DFT results

At the PBE level, GeSi3 (R3m) ((0001) biaxial strain, ε = +4.5%) (remark: without LO-TO splitting) shows a highest phonon wavenumber at q = 0 (without LO–TO splitting) of 458 1/cm. When Si0.75Ge0.25 (diamond-type random alloy, Fd-3m) is measured, the highest zone-centre phonon is 502 cm⁻¹ (film, 300 K, Raman scattering).
At the r²SCAN level, monoclinic sodium carbonate ((001) biaxial strain, ε = -1.5%) (remark: without LO-TO splitting) shows a highest phonon wavenumber at q = 0 (without LO–TO splitting) of 1469 1/cm. In experiments on Na2CO3 (C2/m), the highest zone-centre phonon is 1425 cm⁻¹ (film, 80 K, infrared absorption).
At the rev-vdW-DF2 level, beta-SnS (Cmcm) (-0.8% uniaxial strain along [001]) (remark: without LO-TO splitting) shows a highest phonon wavenumber at q = 0 (without LO–TO splitting) of 233 1/cm.
According to SevenNet-0 (machine-learned potential), CrV2WN4 (P-3m1) (remark: without LO-TO splitting) has a highest phonon wavenumber at q = 0 (without LO–TO splitting) of 658 1/cm.
At the PET-OMat-S (machine-learned potential) level, KTaO3 (Pm-3m) (remark: without LO-TO splitting) shows a highest phonon wavenumber at q = 0 (without LO–TO splitting) of 508 1/cm. Experiment gives it a highest zone-centre phonon of 838 cm⁻¹ (cubic perovskite, 232 K, infrared reflectance).
According to rev-vdW-DF2, B2 ruthenium aluminide ((111) biaxial strain, ε = -1%) (remark: without LO-TO splitting) has a highest phonon wavenumber at q = 0 (without LO–TO splitting) of 322 1/cm.
According to MACE-MPA-0+D3(BJ) (machine-learned potential), 2H-WSe2 (P63/mmc) (-1.6% uniaxial strain along [1-100]) (remark: without LO-TO splitting) has a highest phonon wavenumber at q = 0 (without LO–TO splitting) of 300 1/cm. As measured, unstrained WSe2 (P63/mmc) has a highest zone-centre phonon of 310 cm⁻¹ (resonant Raman scattering).
According to rigid-ion Morse (force field), ilmenite-type ZnSnO3 (R-3) (+1% biaxial strain in the (0001) plane) (remark: without LO-TO splitting) has a highest phonon wavenumber at q = 0 (without LO–TO splitting) of 745 1/cm.
According to PET-MAD-S 1.6 (machine-learned potential), Hf2MoN3 (P-3m1) (remark: without LO-TO splitting) has a highest phonon wavenumber at q = 0 (without LO–TO splitting) of 585 1/cm.
At the LDA level, 2H-gallium antimonide (remark: without LO-TO splitting) shows a highest phonon wavenumber at q = 0 (without LO–TO splitting) of 229 1/cm. When GaSb (zinc blende, F-43m) is measured, the highest zone-centre phonon is 225.6 cm⁻¹ (Raman scattering).
At the MACE-MPA-0 (machine-learned potential) level, BiPtRhNa (F-43m) (remark: without LO-TO splitting) shows a highest phonon wavenumber at q = 0 (without LO–TO splitting) of 226 1/cm.
At the GFN1-xTB (tight binding) level, Ga6P3As2Sb (Cm) (remark: without LO-TO splitting) shows a highest phonon wavenumber at q = 0 (without LO–TO splitting) of 318 1/cm.
At the PBE level, cubic boron antimonide (remark: without LO-TO splitting) shows a highest phonon wavenumber at q = 0 (without LO–TO splitting) of 586 1/cm.
According to LDA, GaBP2 (P3m1) ((0001) biaxial strain, ε = -1%) (remark: without LO-TO splitting) has a highest phonon wavenumber at q = 0 (without LO–TO splitting) of 725 1/cm.
According to r²SCAN, a two-dimensional structure of VSe2 (vanadium diselenide) (remark: doubtful; without LO-TO splitting) has a highest phonon wavenumber at q = 0 (without LO–TO splitting) of 316 1/cm.
According to PET-OMAD-S (machine-learned potential), Cd2Zr (I4/mmm) ((001) biaxial strain, ε = -1.5%) (remark: without LO-TO splitting) has a highest phonon wavenumber at q = 0 (without LO–TO splitting) of 164 1/cm.
At the LDA level, Ga2Al2N3P (Pmm2) (remark: without LO-TO splitting) shows a highest phonon wavenumber at q = 0 (without LO–TO splitting) of 685 1/cm.
According to MACE-MPA-0 (machine-learned potential), TaPb2YO6 (Pmm2) (remark: without LO-TO splitting) has a highest phonon wavenumber at q = 0 (without LO–TO splitting) of 770 1/cm.
According to SevenNet-l3i5 (machine-learned potential), Al5As2Sb3 (I-4m2) (+1% biaxial strain in the (001) plane) (remark: without LO-TO splitting) has a highest phonon wavenumber at q = 0 (without LO–TO splitting) of 325 1/cm.
At the r²SCAN level, NbN (Fm-3m) (remark: without LO-TO splitting) shows a highest phonon wavenumber at q = 0 (without LO–TO splitting) of 384 1/cm.
According to MACE-MPA-0+D3(BJ) (machine-learned potential), AgCuCl2 (P3m1) (+1.2% biaxial strain in the (0001) plane) (remark: without LO-TO splitting) has a highest phonon wavenumber at q = 0 (without LO–TO splitting) of 253 1/cm.
According to PBE+D3(BJ), InSbCl3I3 (P3) (at the lattice parameters of BiSbCl3I3) (remark: without LO-TO splitting) has a highest phonon wavenumber at q = 0 (without LO–TO splitting) of 233 1/cm.
According to MACE-MPA-0 (machine-learned potential), Sb2SC (P63/mmc) (remark: without LO-TO splitting) has a highest phonon wavenumber at q = 0 (without LO–TO splitting) of 185 1/cm.
According to PBEsol, BeCd3S2Se2 (P3m1) (remark: without LO-TO splitting) has a highest phonon wavenumber at q = 0 (without LO–TO splitting) of 575 1/cm.
At the MACE-MPA-0 (machine-learned potential) level, HgS2 (Pa-3) (remark: without LO-TO splitting) shows a highest phonon wavenumber at q = 0 (without LO–TO splitting) of 467 1/cm.
At the PBE level, Al4GaP5 (I-4m2) ((001) biaxial strain, ε = +0.5%) (remark: without LO-TO splitting) shows a highest phonon wavenumber at q = 0 (without LO–TO splitting) of 463 1/cm.
At the LDA level, YGaAl2N4 (P3m1) (remark: without LO-TO splitting) shows a highest phonon wavenumber at q = 0 (without LO–TO splitting) of 803 1/cm.
According to MACE-MPA-0 (machine-learned potential), Zr2TiY (P3m1) (remark: without LO-TO splitting) has a highest phonon wavenumber at q = 0 (without LO–TO splitting) of 156 1/cm.
According to PET-OMat-S (machine-learned potential), Pt2Cr3Re3 (Amm2) (remark: without LO-TO splitting) has a highest phonon wavenumber at q = 0 (without LO–TO splitting) of 255 1/cm.
At the MACE-MPA-0 (machine-learned potential) level, AlIn2ScO6 (Cm) (remark: without LO-TO splitting) shows a highest phonon wavenumber at q = 0 (without LO–TO splitting) of 689 1/cm.
According to PBE+D3(BJ), Cs2ClBr (P4/mmm) (+2.4% biaxial strain in the (001) plane) (remark: without LO-TO splitting) has a highest phonon wavenumber at q = 0 (without LO–TO splitting) of 116 1/cm.
According to PBE, MgKP (P4/nmm) (remark: without LO-TO splitting) has a highest phonon wavenumber at q = 0 (without LO–TO splitting) of 334 1/cm.